Simulation summary

| formula | symmetry | system | observed | theory | remark | result |
|---|---|---|---|---|---|---|
| CH2CHCHC(ads) → CHCHCHC(ads) + H(ads) on the Rh(211) surface | - | - | - | harmonic transition-state theory on optB88-vdW//rev-vdW-DF2 | the same calculation in rev-vdW-DF2 missed its lab check on barriers | decadic logarithm of the forward rate coefficient in s⁻¹ at 200 °C 6.7; decadic logarithm of the forward rate coefficient in s⁻¹ at 300 °C 7.8; decadic logarithm of the forward rate coefficient in s⁻¹ at 400 °C 8.6; log10(k_rev/s⁻¹) at 300 °C, per site at unit coverages 7.2 |
| slab model of the cubic ZrO2 (111) surface (Fm-3m, free-standing, 3 cation layers) | - | clean surface, symmetry-constrained | - | r2SCAN+rVV10 | not checked against measurements; keeps its phase only while its symmetry is held | mean cation–O bond length for 3-coordinate O at the surface 2.22 Å; mean Bader charge of 3-coordinate oxygen at the surface -1.35 e; mean cation–O bond length for 4-coordinate O at the surface 2.19 Å; mean Bader charge of 4-coordinate oxygen at the surface -1.36 e |
| the gas-phase dissociative ionization e⁻ + HOCH2CH2OH → HOCH2CH2O + H⁺ + 2 e⁻ | - | parent molecule: ethylene glycol | - | B2GP-PLYP-D3(BJ)//ωB97X-D3(BJ) | this method's mean absolute error is over its lab check's limit | 0 K thermochemical threshold energy 17.95 eV |
| alpha-quartz SiO2 | P3221 | Mg on Si's site | - | HSE | this charge state isn't settled | closest magnesium–oxygen distance, charge state +3 1.96 Å; Mg displacement from the ideal lattice site, charge state +3 2.26 Å; closest magnesium–oxygen distance, charge state +1 1.88 Å; Mg displacement from the ideal lattice site, charge state +1 0.24 Å; closest magnesium–oxygen distance, charge state -1 1.84 Å; Mg displacement from the ideal lattice site, charge state -1 0.37 Å |
| clean TiN(100) surface | - | reaction Mo(MeCp)(CO)2(NO) → Mo(MeCp)(CO)2* + NO* (Mo(MeCp)(CO)2(NO) = dicarbonyl(methylcyclopentadienyl)(nitrosyl)molybdenum), cell footprint 1.16 nm² | - | r2SCAN+rVV10 | a structure isn't fully relaxed | Bader charge of the reacting Ti atom at the transition state 1.95 e; Bader charge of the reacting Mo atom at the transition state 1.47 e; Bader charge of the reacting N atom at the transition state -0.52 e |
| scandium trialuminide | Pm-3m, cubic | free-standing 1.18 nm thick (111) film, 5 ML thick | - | RPBE on rescaled r2SCAN geometries | not checked against measurements | excess energy with respect to bulk at 0 K 0.206 eV/atom; excess energy per unit nominal surface area at 0 K 1.11 J/m^2 |
| substitutional Mo at a site 3.8 Å below the Ir(100) surface | - | - | - | r2SCAN+rVV10 on rescaled rev-vdW-DF2 geometries | the same calculation in rev-vdW-DF2 missed its lab check on pure metals; the real surface reconstructs, unlike this one | formation energy of substitutional Mo on the Ir site (referenced to the elemental solids) -0.99 eV |
| bare Cu(111) | - | ordered monolayer of the alkyne C14H26 (R-C≡CH → RCC* + ½ H2, R = dodecyl), 5.21 molecules per nm², 2 per cell | - | rev-vdW-DF2 | - | number of gauche dihedrals in the tail chains 0 per cell; mean number of adsorbate–substrate bonds 4.5 per molecule; average adsorbate–substrate bond length d(C–Cu) 2.17 Å |
| zinc-blende AlAs | F-43m | Rh on Al's site | - | HSE | less sure for a partly filled d or f shell | (0/+) level relative to the valence band maximum 0.54 eV; (0/+) level's depth below the conduction band minimum 1.55 eV; (-/0) level relative to the valence band maximum 1.27 eV; (-/0) level's depth below the conduction band minimum 0.82 eV |
| amorphous InGaZnO4 (cooled at 3 K/ps) | - | O atom (bonded to 2 In and 1 Ga; to 2 In, 1 Ga and 1 Zn without the defect; 2.49 Å from the defect) at an O vacancy (charge +2; the missing O was bonded to 1 In, 2 Ga and 1 Zn; nearest metals In at 2.2 Å, Zn at 2.4 Å, Ga at 2.5 Å, Ga at 2.8 Å and In at 3.1 Å) | - | LAK on r2SCAN geometries | such values missed their lab check; a learned potential made the glass | ¹⁷O quadrupolar coupling constant C_Q 4.42 MHz |
| RhSi | Pnma | free-standing 0.43 nm diameter [100] nanowire, 6 atoms per repeat, as Rh3Si3 | - | r²SCAN | not checked against measurements; partly reconstructed from the ideal cut | excess energy with respect to bulk at 0 K 1.623 eV/atom; excess energy per unit nominal surface area at 0 K 2.06 J/m^2 |
| α-alumina | R-3c, rhombohedral | N_O–C_O complex, charge +2, spin 1/2, about C1 symmetry, nucleus: Al with 5 O at 1.82 to 2.01 Å and 1 N at 2.25 Å, 3.17 Å from the atom with the most spin | - | DD-PBE0 on HSE06 geometries | the isotropic part lacks core polarization | isotropic hyperfine parameter a for ²⁷Al 15.6 MHz; axial part b of the aluminum-27 hyperfine interaction (A∥ = A_iso + 2b) 2.49 MHz |
| polar dissociation of an isolated SO2H2 molecule by electron impact to isomerized HSO2⁺ and H⁻ | - | - | - | B2GP-PLYP-D3(BJ)//ωB97X-D3(BJ) | not checked against measurements | 0 K thermochemical threshold energy 10.29 eV |
| an interstitial O2 molecule in amorphous In-Ga-Zn oxide (In:Ga:Zn = 2:1:1) | - | at a site beside a void where it rests at charge 0 as a triplet O2 molecule, with O bonded to no metal, and O bonded to Zn at 2.49 Å, Fermi level at the conduction band minimum, against O2 gas | - | HSE | a learned potential made the glass; not checked against measurements, and a related check on crystals missed; without dispersion; one site in one model | energy of formation for charge state 0 1.28 eV; energy of formation for charge state -1 0.66 eV; energy of formation for charge state -2 0.45 eV |
| gaseous PtI3 | - | name: platinum triiodide | - | ωB97M-V without VV10//ωB97X-D3(BJ) | - | molecular dipole moment 0.63 D |
| bare molybdenum(110) | - | reaction [C5H13O2Si]* + Ru(tmm)(CO)3 → [C5H13O2Si]Ru(tmm)(CO)2* + CO (Ru(tmm)(CO)3 = tricarbonyl(trimethylenemethane)ruthenium) at a full inhibitor layer of trimethoxy(propyl)silane (bound by Si(nPr)(OMe)3 → SiC5H13O2* + CH2O* + ½ H2; 2.0 per nm²), supercell area 1.54 nm², p_gas = 10 Pa | - | transition-state theory on r2SCAN+rVV10 | not checked against measurements; from a constrained structure, not a true saddle; the final products' energy is unknown; with estimated vibrations | log10 of net reaction events per site per second at 150 °C, disregarding competing reactions -18.2; log10 of net reaction events per site per second at 250 °C, disregarding competing reactions -15.3; log10 of net reaction events per site per second at 350 °C, disregarding competing reactions -13.3 |
| Ag2CaGe2 | I4/mmm, tetragonal | - | a = 4.33, c = 10.93 Å (diffraction) | r²SCAN | - | unit cell dimension a 4.317 Å; c-axis length 10.925 Å |
| diamond cubic Si | Fd-3m | interstitial B, charge +1, no free-carrier scattering, 1e20 defects/cm³ | - | HSE06 (partly with r2SCAN force constants) + T-matrix and Boltzmann transport | the same calculation in r2SCAN missed its lab check on dopants that give free carriers; from a small supercell, whose images affect the defect strongly | average defect scattering rate of 1 THz phonons from the force-constant difference alone 0.013 ns⁻¹; average defect scattering rate of 1.5 THz phonons from the force-constant difference alone 0.086 ns⁻¹; average defect scattering rate of 2 THz phonons from the force-constant difference alone 0.35 ns⁻¹; average defect scattering rate of 3 THz phonons from the force-constant difference alone 4.3 ns⁻¹; average defect scattering rate of 4 THz phonons from the force-constant difference alone 44 ns⁻¹; average defect scattering rate of 6 THz phonons from the force-constant difference alone 140 ns⁻¹ |
| amorphous In-Ga mixed oxide with a molar In-to-Ga ratio of 2:1 | - | In atom (bonded to 6 O; 2.38 Å from the defect) at interstitial H (charge +1; as a hydroxyl; nearest metals In at 2.4 Å, In at 2.6 Å, In at 2.7 Å, In at 2.7 Å and Ga at 2.9 Å) | - | HSE06 on r2SCAN geometries | such values missed their lab check, which had only other elements; a learned potential made the glass; the sign means little, as η is near 1 | quadrupole coupling constant C_Q of ¹¹⁵In -93 MHz |
| rutile MgF2 | P42/mnm | Li on Mg's site | - | DD-RSH-CAM | - | closest lithium–fluorine distance, charge state +1 1.95 Å; Li displacement from the ideal lattice site, charge state +1 0.00 Å; closest lithium–fluorine distance, charge state 0 1.77 Å; Li displacement from the ideal lattice site, charge state 0 0.38 Å; closest lithium–fluorine distance, charge state -1 2.03 Å; Li displacement from the ideal lattice site, charge state -1 0.01 Å |
| antipolar orthorhombic (Pbca) Hf0.5Zr0.5O2 with Sr on 3.12% of the cation sites and compensating vacancies on 1.56% of the O sites | - | stress-free, one quasi-random Zr16Hf15SrO63 cell | - | r²SCAN | not checked against measurements | energy relative to the polar orthorhombic Pca2_1 phase -13.4 meV per formula unit |
| CH3C(CH2)NH(a) → CH3C(CH2)N(a) + H(a) on the Si-terminated (111) face of NiSi2 | - | - | - | rev-vdW-DF2 | not checked against measurements | ΔE_r (each adsorbed species calculated separately) 0.18 eV |
| H⁺ release from aqueous [Zn(C5H7O2)(H2O)4]⁺ to form dissolved [Zn(C5H7O2)(OH)(H2O)3] | - | ligand, in any protonation state: acetylacetonate | - | PBE0-D3(BJ)/SMD//B3LYP-D4 with 12 explicit outer waters | the same calculation in ωB97M-V/SMD missed its lab check; the method's mean absolute error on like measurements is 2.2 log units | acid dissociation constant (pKa) at 25 °C 8.1 |
| wurtzite Al0.67Sc0.33N with 2.08% B on the cation sublattice | - | stress-free, single Al31Sc16BN48 special quasirandom structure, collective polarization reversal through the hexagonal-BN-like intermediate | - | r2SCAN+rVV10 | - | spontaneous polarisation along c, taken as half the switched charge 109.6 μC/cm²; mean displacement of the anion sublattice relative to the cation sublattice 1.033 Å; path-averaged effective charge of an anion -3.02 e |
| Sr and Si co-doped wurtzite AlN (8.33% and 8.33% of cation sites, respectively) | - | fully relaxed, single Al40Sr4Si4N48 SQS, single domain | - | LDA | not checked against measurements | elastic stiffness C11 328 GPa; elastic stiffness C12 130 GPa; elastic stiffness C13 113 GPa; elastic stiffness C33 329 GPa; elastic stiffness C44 94 GPa |
| L21 InAu2Sc | - | - | - | PBEsol + Boltzmann transport with electron-phonon scattering | the same calculation in r2SCAN missed its lab check; the phonons aren't converged | phonon-limited electrical resistivity at 295 K 23.6 μΩ cm; electron mean free path λ at 295 K, from the ρλ product and the phonon-limited resistivity 4.69 nm |
| tantalum nitride | P-6m2, hexagonal | free-standing 0.57 nm diameter [10-10] nanowire, wire stoichiometry Ta6N6, 12 atoms in the 1D unit cell, temperature 300 K, axial current flow | - | PBEsol + non-self-consistent spin-orbit coupling on rescaled r2SCAN geometries | not checked against measurements; run without spin, though it may be magnetic | ballistic conductance G with a rigid -0.2 eV shift of the Fermi level 1.48 G₀; ballistic conductance G with a rigid -0.1 eV shift of the Fermi level 0.684 G₀; ballistic conductance G with a rigid +0.1 eV shift of the Fermi level 0.766 G₀; ballistic conductance G with a rigid +0.2 eV shift of the Fermi level 1.57 G₀ |
| [Ru(C2H3N3)(H2O)5]3+ in water | - | octahedral, doublet, ligand bound by 1 ring N, protonated at ring N; ligand, in any protonation state: 1,2,3-triazole | - | B3LYP-D4/C-PCM with no outer waters | - | O–H bond length for the most positively charged H 0.975 Å; vibrational ZPE 500.4 kJ/mol; Ru coordination number 6 |
| aqueous cleavage of the Si-O bond of SiF3-OSO2OH (a cluster model of SiO2 in sulfuric acid) by acid hydrolysis with H3O⁺ | - | associative pathway, 3 additional explicit waters, etchant concentration 1 mol/L | - | LC-ωPBE-D3(BJ)/SMD//B3LYP-D4 | this method missed its lab check; a lower path may exist; probably too high, as the hydronium must stay beside the bond | activation free energy at 25 °C (largest rise from the reactants or any earlier minimum) 22.5 kJ/mol; log10 k (Eyring, per bond, k in s⁻¹, 25 °C, 1 M etchant) 8.8 |
| the gas-phase reaction Zn(OEt)2 → Zn(OH)(OEt) + C2H4 | - | - | - | ωB97M-V//PBE0-D3(BJ) | not checked against measurements | one-step activation enthalpy at 298 K 251.1 kJ/mol; ΔG‡ (298 K, 1 bar), one step 248 kJ/mol; ΔG‡ (500 K, 1 bar), one step 246 kJ/mol; ΔG‡ (700 K, 1 bar), one step 243 kJ/mol |
| free-standing rutile (P42/mnm) SnO2(100) slab with 6 cation layers | - | 2×1 slab model with a 30 Å² cross section, 2 HF added to each of its two faces | - | r2SCAN+rVV10 | not checked against measurements | surface stress f_xx (x along the 6.40 Å cell edge, tensile > 0) -0.14 N/m; τ_⊥ (surface stress normal to the 6.40 Å cell edge, tension positive) 0.94 N/m; magnitude of the surface shear stress along the 6.40 Å cell edge 0.00 N/m |
| amorphous In-Ga-Zn oxide (In:Ga:Zn = 4:1:1) | - | O atom (bonded to 3 In; 3.02 Å from the defect) at an O vacancy holding one H (charge +1; as H on metal; the missing O was bonded to 3 In and 1 Zn; nearest metals Zn at 1.9 Å, In at 2.1 Å, In at 2.2 Å, In at 2.4 Å and In at 3.6 Å) | - | r²SCAN | such values missed their lab check; a learned potential made the glass | ¹⁷O quadrupolar coupling constant C_Q 2.11 MHz; asymmetry parameter of the nuclear quadrupole interaction 0.88 |